Simulation summary

formula; space group; method; computed band gap [eV]; experimental value
Ba2NF; #166; HSE06 hybrid DFT; 1.91; -
MgCdZn2O4; #31; HSE06 hybrid DFT; 2.64; -
YRuSi2; #11; r2SCAN meta-GGA; 0.00; -
Pd3S8; #148; r2SCAN+rVV10; 0.00; -
NiV15Si8O56; #146; HSE06 hybrid DFT; 2.09; -
Lu2O2(O2); C2/m; HSE06 hybrid DFT; 5.93; -
BiP5; #36; HSE06 hybrid DFT; 0.59; -
β-arsenic telluride; #166; HSE06+D3; 0.28; As2Te3 (amorphous): optical gap 0.83 eV (298 K, from (αħω)^1/2 extrapolation)
scandium pyrogermanate; #14; HSE06 hybrid DFT; 5.74; -
Ag6SbF12; #148; r2SCAN+rVV10; 0.00; -
Gd8GaAl7O24; #2; r2SCAN meta-GGA; 4.83; -
Bi2Sn2Se5; #164; HSE06+D3; 0.38; -
GeVO2; C2/m; r2SCAN+U; 0.00; -
Ag8Ga7BTe8S8; #1; HSEsol; 1.66; -
NbSbO4; #60; DD-r2SCANH with spin-orbit coupling; 4.08; NbSbO4 (Pna21): band gap 3.12 eV (powder)
VNi8; #139; r2SCAN meta-GGA; 0.00; -
BiAl(BO3)2; R-3; DD-r2SCANH with spin-orbit coupling; 5.54; -
scandium oxide; #167; r2SCAN meta-GGA; 4.75; Sc2O3 (Ia-3): band gap 5.7 eV
Ba3GeCl2; #12; r2SCAN+rVV10; 0.08; -
TlYSe2; #166; HSE06 hybrid DFT; 1.75; -
GeC6As2H18Cl4; #14; r2SCAN+rVV10; 3.23; -
Mg2CdTe3; #156; G0W0 with spin-orbit coupling; 2.61; -
ZnIn2SnSb4; #121; evGW0; 0.57; -
Rb4In2S5; #2; r2SCAN meta-GGA; 2.61; -
SrCoRuO5; #14; r2SCAN meta-GGA; 0.36; -
Mg16NS15; #42; r2SCANh; 1.76; -
Cd3Zn12RuSe16; #121; HSE06 hybrid DFT; 1.16; -
Pt4Cu; #87; r2SCAN meta-GGA; 0.00; -
Tl3VSe4; I-43m; HSE06 hybrid DFT; 2.30; -
Ag2HgSiTe3S; #8; HSE06 hybrid DFT; 1.12; -
zinc phosphorus trisulfide; #12; HSE06 hybrid DFT; 3.18; band gap 3.3 eV (optical absorption)
Sr3Al2N4; #52; r2SCAN+rVV10; 2.42; -